According to PBE0, RbAu3O2 (space group P-3m1) has a theoretical smallest direct gap of 3.691 eV.

At the SCAN level, an atomically thin sheet of MoSTe shows a theoretical smallest direct gap of 1.541 eV.

According to PBE+D3(BJ), cubic K<sub>3</sub>Bi has a theoretical smallest direct gap of 0.396 eV.

Experiment gives unstrained SnS2 (CdI2 type, P-3m1) a smallest direct gap of 2.88 eV (single crystal, forbidden direct transitions, optical absorption). According to HSE06 hybrid DFT, 2H-SnS2 (space group P-3m1) (+1% uniaxial strain along [1-100]) has a theoretical smallest direct gap of 2.352 eV.

At the PBE+D3 level, In3GaSe4 (space group P3m1) (+2% biaxial strain in the (0001) plane) (remark: doubtful: the gap is so narrow that the bands may be crossed or inverted) shows a theoretical smallest direct gap of 0.075 eV.

According to HSE06 hybrid DFT, CuBiO<sub>2</sub> (space group Immm) ((010) biaxial strain, ε = -2.25%) has a theoretical smallest direct gap of 1.690 eV.

According to HSE06 hybrid DFT, Zr2HfO6 (space group I4/mmm) (at 6 GPa) has a theoretical smallest direct gap of 5.373 eV.

At the HSE06@PBE level, BaSrHf2O6 (space group P4/mmm, #123) (biaxial ε_∥ = +1%, (001) plane) shows a theoretical smallest direct gap of 5.612 eV.

Experiment gives HfO2 (P21/c) a smallest direct gap of 5.61 eV (monoclinic, powder, 300 K, diffuse reflectance). At the HSE06@PBE level, monoclinic HfO<sub>2</sub> shows a theoretical smallest direct gap of 5.972 eV.

According to DFT (PBEsol), SnGeTi2O8 (space group No. 47) (ε_[001] = +1.6%, uniaxial) has a theoretical smallest direct gap of 1.373 eV.

At the LDA (VWN) level, CuAgCl<sub>2</sub> (space group P-4m2) shows a theoretical smallest direct gap of 0.255 eV.

At the GW (G₀W₀@PBE) level, Li2CuSb (space group F-43m) shows a theoretical smallest direct gap of 1.328 eV.

At the HSE06@PBE level, GaAlAsSb (space group R3m) ((0001) biaxial strain, ε = +3%) shows a theoretical smallest direct gap of 0.751 eV.

At the r2SCAN meta-GGA level, TiSn2GeS4Se4 (space group C2) shows a theoretical smallest direct gap of 1.345 eV.

According to DFT (PBEsol), SnSi4C5 (space group Cm) (-1% uniaxial strain along [010]) has a theoretical smallest direct gap of 1.210 eV.

As measured, unstrained SiC (cubic, F-43m) has a smallest direct gap of 6.0 eV (300 K). According to HSE06@PBE, 8H-SiC ((0001) biaxial strain, ε = +1%) has a theoretical smallest direct gap of 3.903 eV.

According to DFT (PBE), rutile FeF<sub>2</sub> (space group P4<sub>2</sub>/mnm) (ε_[001] = +0.5%, uniaxial) has a theoretical smallest direct gap of 0.402 eV.

As measured, unstrained Mo0.5W0.5S2 (alloy, 2H, P63/mmc) has a smallest direct gap of 1.94 eV (80 K, reflectance spectroscopy). According to GFN1-xTB (tight binding), WMoS<sub>4</sub> (space group P-6m2) (uniaxial strain ∥ [0001]: +3.6%, transverse dimensions constant) (remark: doubtful: it relaxed to a cell whose proportions differ from the given one's by over 8%) has a theoretical smallest direct gap of 0.989 eV.

According to optB88-vdW, AlB3N4 (space group Imm2) (at 1 GPa) has a theoretical smallest direct gap of 2.868 eV.

According to DFT (PBEsol), PbZn<sub>4</sub>SeTe<sub>4</sub> (space group R3m) has a theoretical smallest direct gap of 0.625 eV.

At the DFT (PBEsol) level, perovskite-type RbNbO3 (space group Amm2) shows a theoretical smallest direct gap of 2.947 eV.

At the HSE06@PBE level, CdB<sub>2</sub>ZrO<sub>6</sub> (space group R-3) ((0001) biaxial strain, ε = -1%) shows a theoretical smallest direct gap of 6.206 eV.

At the PBE0 level, Ge<sub>3</sub>Si<sub>5</sub> (space group P3m1) (shear strain of +1.12% between the [1-100] and [0001] directions) shows a theoretical smallest direct gap of 2.028 eV.

As measured, ZnS (zinc blende, F-43m) at ambient pressure has a band gap of 3.68 eV (direct, bulk). According to GW (G₀W₀@PBE), zinc-blende ZnS (space group F-43m) (at 4 GPa) has a theoretical smallest direct gap of 3.349 eV.

According to DFT (PBE), Hf<sub>2</sub>ZrSiS<sub>8</sub> (space group Cm) has a theoretical smallest direct gap of 1.186 eV.

According to DFT (PBE), Mg3ZnO4 (space group P4/mmm) has a theoretical smallest direct gap of 3.191 eV.

According to HSE06@PBE, Ga<sub>5</sub>AlN<sub>6</sub> (space group Cm) has a theoretical smallest direct gap of 3.293 eV.

According to HSE06@PBE, Rb<sub>2</sub>TeCl<sub>3</sub>Br<sub>3</sub> (space group R3m) (ε_[11-20] = +3%, uniaxial) has a theoretical smallest direct gap of 3.156 eV.

According to r²SCANh, Pd<sub>3</sub>Nb<sub>2</sub>S<sub>8</sub> (space group Pbam) ((001) biaxial strain, ε = -1.5%) has a theoretical smallest direct gap of 1.475 eV.

According to HSE06@PBE, In<sub>2</sub>GaAl<sub>3</sub>N<sub>6</sub> (space group P3m1) (at 5 GPa) has a theoretical smallest direct gap of 2.209 eV.

According to DFT (PBE), NaBeAs (space group P63/mmc) has a theoretical smallest direct gap of 1.335 eV.

At the B3LYP level, FeSb<sub>2</sub>S<sub>4</sub> (space group Pnma) (at 6 GPa) (remark: doubtful: the step to a band edge, which was taken from another method's bands, may not hold here) shows a theoretical smallest direct gap of 1.913 eV.